## Ta2V2Si4As3P (I4mm)
DFT-HSE06 results
ΔEf: -0.58 eV/atom

## Pd4Cu3Ge (I4/mmm, #139)
PET-MAD-S 1.6 (machine-learned potential) results
ΔEf: -0.26 eV/atom

## Mg2CdZnTe4 (Cm, #8)
GW (G0W0@HSE06) results
theoretical VBM–CBM gap: 2.93 eV

## C6H6In2F2O4 (P-1, #2), at 2 GPa
HSE06+D3 results
theoretical minimum direct band gap: 4.382 eV

## SnTe (Pnma, #62)
DFT-r2SCAN results
cell volume per atom: 33.0 A^3/atom
lab value: SnTe (Fm-3m): volume = 31.45 Å³/atom (diffraction)

## Rh2CoAgAl4 (R-3m, #166)
PET-OMat-S (machine-learned potential) results
lowest optical-branch frequency at the BZ center (negative for an imaginary mode): 101.6 cm-1

## Ca2PbBiO6 (R3, #146)
DFT-PBEsol results
theoretical VBM–CBM gap: 0.00 eV

## S (P21/c, #14), -3.6% biaxial strain in (100), no Poisson relaxation
HSE03 results
theoretical VBM–CBM gap: 2.92 eV
lab value: unstrained S (Fddd): band gap = 2.65 eV (298 K)

## GdBi2O4Cl (P4/mmm, #123), -3% biaxial strain in (001), no Poisson relaxation
MACE-MPA-0 (machine-learned potential) results
lowest optical-branch frequency at the BZ center (negative for an imaginary mode): 60.80 cm-1

## Ag3AsS3Te (R3m)
DFT-HSE06 results
theoretical VBM–CBM gap: 1.79 eV

## Nb2V2Pt (Cm, #8)
DFT-PBEsol results
cell volume per atom: 15.1 A^3/atom

## Y3PdZn2 (P4/mmm, #123)
AM05 results
near-Fermi-level density of states (DOS, window half-width ≈ 0.2 eV): 0.709 states/eV per atom

## Sc3ZrPd2 (P4/mmm, #123)
MACE-MPA-0 (machine-learned potential) results
lowest optical-branch frequency at the BZ center (negative for an imaginary mode): 72.56 cm-1

## Fe2Co2Ni (R3m, #160)
EAM (force field) results
bulk modulus K: 146 GPa

## ZrNbCu2Sn4 (Cm, #8), at 4 GPa
r2SCAN+rVV10 results
near-Fermi-level density of states (DOS, window half-width ≈ 0.4 eV): 0.297 states/eV per atom

## In3Ga4P6As (Cm)
DFT-r2SCAN results
minimum first-shell distance around P: 2.350 Å
maximum distance from P to its first-shell neighbors: 2.547 Å

## NbMn2Fe (P4/mmm, #123)
DFT-r2SCAN results
remark: doubtful: it relaxed to a cell whose proportions differ from the given one's by over 8%
bulk modulus K: 113 GPa

## ScBiO3 (Cc, #9), at 5 GPa
DFT-PBEsol results
cell volume per atom: 12.9 A^3/atom
lab value: ScBiO3 (C2) at ambient pressure: volume = 13.73 Å³/atom (diffraction)

## CTe2 (Ibam), at 6 GPa
r2SCAN+D3(BJ) results
cell volume per atom: 21.4 A^3/atom

## SrCa2Tl4O9 (R32)
DFT-r2SCAN results
conduction-band effective mass: 0.31 m0

## MnAl6Sn2 (P-62m, #189)
DFT-PBEsol results
magnetic moment: 0.05 μ_B/atom

## RbCuCrTe2 (I-4m2, #119)
DFT (LDA) results
theoretical VBM–CBM gap: 0.00 eV

## Au2In2Sb (P3m1, #156), at 2 GPa
PET-OMAD-S (machine-learned potential) results
cell volume per atom: 23.1 A^3/atom

## InAl2P2Sb (Cm, #8)
DFT-r2SCAN results
cell volume per atom: 24.8 A^3/atom